Computed values

compound; symmetry; system; experiment; functional; remark; result
ScGaN2; R-3m; -; -; AM05; -; "shear modulus (Hill average) 112.7 GPa; Young's modulus (Hill average) 287.4 GPa; elastic constant C11 422.1 GPa; elastic constant C12 127.0 GPa; elastic constant C13 99.14 GPa"
MnVPAs; P3m1; -; -; MACE-MPA-0 (machine-learned potential); -; "shear modulus (Hill average) 86.56 GPa; Young's modulus (Hill average) 210.2 GPa; elastic constant C11 177.1 GPa; elastic constant C12 56.39 GPa; elastic constant C13 110.9 GPa; elastic constant C33 249.0 GPa"
Sc4Te2Se; R-3m; -; -; PET-MAD-S 1.6 (machine-learned potential); -; "shear modulus (Hill average) 30.07 GPa; Young's modulus (Hill average) 78.77 GPa; elastic constant C11 113.4 GPa; elastic constant C12 35.29 GPa; elastic constant C13 55.27 GPa; elastic constant C33 103.2 GPa"
KAgSiF6; F-43m; -; -; PET-MAD-S 1.6 (machine-learned potential); -; "shear modulus (Hill average) 11.67 GPa; Young's modulus (Hill average) 32.52 GPa; elastic constant C11 81.32 GPa; elastic constant C12 35.42 GPa; elastic constant C44 7.16 GPa; Poisson's ratio (Hill average) 0.393"
hexagonal scandium lutetium aluminum oxide (Sc₂LuAlO₆); P6̄m2; -; -; MACE-MPA-0+D3(BJ) (machine-learned potential); -; "shear modulus (Hill average) 67.34 GPa; Young's modulus (Hill average) 178.2 GPa; elastic constant C11 258.6 GPa; elastic constant C12 167.3 GPa; elastic constant C13 107.2 GPa; elastic constant C33 242.7 GPa"
rhombohedral aluminum orthoborate; R3̄c; lattice parameters set to GaBO₃ values; -; PET-OMat-S (machine-learned potential); -; "shear modulus (Hill average) 93.77 GPa; Young's modulus (Hill average) 226.9 GPa; elastic constant C11 338.2 GPa; elastic constant C12 104.6 GPa; elastic constant C13 27.81 GPa; elastic constant C33 223.3 GPa"
cubic lanthanum manganese oxide (La₂Mn₂O₇); Fd3̄m; -; -; SevenNet-l3i5 (machine-learned potential); -; "shear modulus (Hill average) 71.01 GPa; Young's modulus (Hill average) 186.8 GPa; elastic constant C11 251.4 GPa; elastic constant C12 127.5 GPa; elastic constant C44 77.79 GPa; Poisson's ratio (Hill average) 0.316"
hexagonal tungsten carbide; P6₃mc; -; "WC (P-6m2): shear modulus = 262 GPa (298 K); WC (simple hexagonal, P-6m2): Young's modulus = 696 GPa"; PET-MAD-S 1.6 (machine-learned potential); -; "shear modulus (Hill average) 36.74 GPa; Young's modulus (Hill average) 105.3 GPa; elastic constant C11 287.7 GPa; elastic constant C12 200.3 GPa; elastic constant C13 243.8 GPa; elastic constant C33 541.8 GPa"
hexagonal ordered W₀.₂₅Mo₀.₇₅S₂; P6₃/mmc; -; -; PET-OMat-S+D3(BJ) (machine-learned potential); -; "shear modulus (Hill average) 36.74 GPa; Young's modulus (Hill average) 91.72 GPa; highest zone-centre vibration of the computed cell 458.7 cm⁻¹; energy relative to the Pmm2 order -0.111 meV/atom; Poisson's ratio (Hill average) 0.248"
PdCo3GeSi3; Pm; -; -; SevenNet-l3i5 (machine-learned potential); -; "shear modulus (Hill average) 47.36 GPa; Young's modulus (Hill average) 129.2 GPa"
cubic mercuric telluride; F4̄3m; -; shear modulus = 14.6 GPa (290 K, Hill average from single-crystal stiffnesses), Young's modulus = 39.4 GPa (290 K, Hill average from single-crystal stiffnesses), C11 = 54.8 GPa (zincblende, 290 K), C12 = 38.1 GPa (zincblende, 290 K), C44 = 20.4 GPa (single crystal, 290 K), Poisson's ratio = 0.344 (isotropic average of measured elastic constants); GGA-PBE; doubtful; "shear modulus (Hill average) 12.42 GPa; Young's modulus (Hill average) 33.26 GPa; elastic constant C11 43.52 GPa; elastic constant C12 29.75 GPa; elastic constant C44 18.43 GPa; Poisson's ratio (Hill average) 0.339"
monoclinic magnesium cadmium zinc telluride (Mg₃CdZn₄Te₈); Pm; -; -; MACE-MPA-0 (machine-learned potential); -; "shear modulus (Hill average) 15.99 GPa; Young's modulus (Hill average) 42.27 GPa; Poisson's ratio (Hill average) 0.322; longitudinal speed of sound in a polycrystal 3.607 km/s; transverse speed of sound in a polycrystal 1.848 km/s; elastic Debye temperature 193.1 K"
orthorhombic strontium nickel oxide (Sr₃Ni₂O₅); Immm; -; -; PET-OMat-S (machine-learned potential); -; "shear modulus (Hill average) 53.74 GPa; Young's modulus (Hill average) 134.8 GPa"
hexagonal manganese diboride; P6/mmm; -; -; SevenNet-l3i5 (machine-learned potential); not the ground state; "shear modulus (Hill average) 60.48 GPa; Young's modulus (Hill average) 165.9 GPa; elastic constant C11 461.9 GPa; elastic constant C12 299.4 GPa; elastic constant C13 166.8 GPa; elastic constant C33 169.7 GPa"
rhombohedral AlC₃SiZr₅; R3m; -; -; SevenNet-l3i5 (machine-learned potential); -; "shear modulus (Hill average) 82.06 GPa; Young's modulus (Hill average) 207.0 GPa; elastic constant C11 257.4 GPa; elastic constant C12 91.88 GPa; elastic constant C13 96.73 GPa; elastic constant C33 217.2 GPa"
tetragonal barium tritelluride; P4̄2₁m; -; -; GGA-PBEsol; -; "shear modulus (Hill average) 20.05 GPa; Young's modulus (Hill average) 50.04 GPa; elastic constant C11 48.29 GPa; elastic constant C12 29.00 GPa; elastic constant C13 24.39 GPa"
Ag2Bi; P6/mmm; -; -; PET-OMAD-S (machine-learned potential); -; "shear modulus (Hill average) 18.47 GPa; Young's modulus (Hill average) 51.48 GPa; elastic constant C11 121.7 GPa; elastic constant C12 83.76 GPa; elastic constant C13 54.07 GPa; elastic constant C33 107.9 GPa"
cubic Laves phase lanthanum dialuminide; Fd3̄m; -; C11 = 144 GPa; PET-OMAD-S (machine-learned potential); -; "shear modulus (Hill average) 31.59 GPa; Young's modulus (Hill average) 80.93 GPa; elastic constant C11 122.2 GPa; elastic constant C12 31.24 GPa; elastic constant C44 24.67 GPa; Poisson's ratio (Hill average) 0.281"
monoclinic HgSSe₂TeZn₃; Pm; -; -; PET-OMAD-S (machine-learned potential); -; "shear modulus (Hill average) 21.59 GPa; Young's modulus (Hill average) 57.44 GPa; Poisson's ratio (Hill average) 0.330; longitudinal speed of sound in a polycrystal 3.747 km/s; transverse speed of sound in a polycrystal 1.886 km/s; elastic Debye temperature 217.0 K"
rhombohedral Co₃FeGeSi₃; R3; -; -; PET-OMat-S (machine-learned potential); -; "shear modulus (Hill average) 104.0 GPa; Young's modulus (Hill average) 264.6 GPa; elastic constant C11 330.9 GPa; elastic constant C12 121.6 GPa; elastic constant C13 124.8 GPa; elastic constant C33 334.9 GPa"
wurtzite indium(III) phosphide; -; -; InP (F-43m): shear modulus = 34 GPa, Young's modulus = 86 GPa; PET-OMat-S+D3(BJ) (machine-learned potential); -; "shear modulus (Hill average) 31.09 GPa; Young's modulus (Hill average) 80.19 GPa; elastic constant C11 107.6 GPa; elastic constant C12 48.29 GPa; elastic constant C13 32.86 GPa; elastic constant C33 129.1 GPa"
CrFeZnAl; P4mm; -; -; SevenNet-0 (machine-learned potential); -; "shear modulus (Hill average) 36.81 GPa; Young's modulus (Hill average) 99.71 GPa; elastic constant C11 127.6 GPa; elastic constant C12 98.13 GPa; elastic constant C13 109.7 GPa; elastic constant C33 149.6 GPa"
tetragonal ordered Zr₀.₅Ti₀.₅N; P4/mmm; -; -; MACE-MPA-0 (machine-learned potential); -; "shear modulus (Hill average) 124.9 GPa; Young's modulus (Hill average) 321.9 GPa; elastic constant C11 417.2 GPa; elastic constant C12 206.6 GPa; elastic constant C13 140.0 GPa; elastic constant C33 480.2 GPa"
LaYRh6Ga4; P6/mmm; -; -; PET-OMat-S (machine-learned potential); -; "shear modulus (Hill average) 72.67 GPa; Young's modulus (Hill average) 186.1 GPa; elastic constant C11 224.8 GPa; elastic constant C12 78.80 GPa; elastic constant C13 99.12 GPa; elastic constant C33 282.1 GPa"